DFT results

| formula | symmetry | system | lab value | theory | remark | result |
|---|---|---|---|---|---|---|
| Li2HgBr4 | I-42m | at 1.5 GPa | - | r2SCAN+D4 | - | volume 26.3 Å³ per atom |
| RbRhF6 | R-3m | - | - | r2SCAN | - | density 3.900 g/cm³; lattice constant a 7.717 Å; lattice constant c 7.489 Å; mean distance from the Rh site to its 6 nearest neighbours 1.868 Å |
| D022 VAl3 | - | -1.6% uniaxial strain along [100] | - | r2SCAN | - | density of states within about 0.2 eV of the Fermi level 0.212 states/eV per atom; mean Fermi velocity 2.082 10⁵ m/s; energy relative to the unstrained cell 2.365 meV/atom; uniaxial stress, positive in tension -3.247 GPa |
| InAl2N3 | P-3m1 | +2% uniaxial strain along [1-100] | - | rMS-RPBEl | - | volume 10.0 Å³ per atom |
| BaInAlGe2 | P3m1 | - | - | WC | - | density of states within about 0.2 eV of the Fermi level 0.150 states/eV per atom |
| NaCd2InSe4 | I-42m | - | - | r2SCAN+D4 | - | mean electronic relative permittivity 5.641; long-wavelength refractive index (mean over directions) 2.375 |
| TaNbRu3Co3 | P4mm | - | - | TM | - | formation energy -0.15 eV per atom |
| A15 Mo3Ga | Pm-3n | - | formation enthalpy -66.4 kJ/mol (powder, high-temperature direct synthesis calorimetry) | PET-OMAD-S (machine-learned potential) | - | formation energy -0.19 eV per atom |
| CsRbLi4Sb2 | Pmm2 | - | - | AM05 | - | volume 30.6 Å³ per atom |
| ZrS | P4/nmm | - | volume 19.88 Å³/atom (diffraction) | PET-OMat-S (machine-learned potential) | - | volume 18.1 Å³ per atom |
| CO2 | Pnma | at 2 GPa | - | r2SCAN+D3(BJ)-ATM | - | calculated band gap 7.47 eV |
| CsRb4ICl4 | Imm2 | - | - | r2SCAN | doubtful | hole mass (harmonic mean over directions) 2.067 m_e |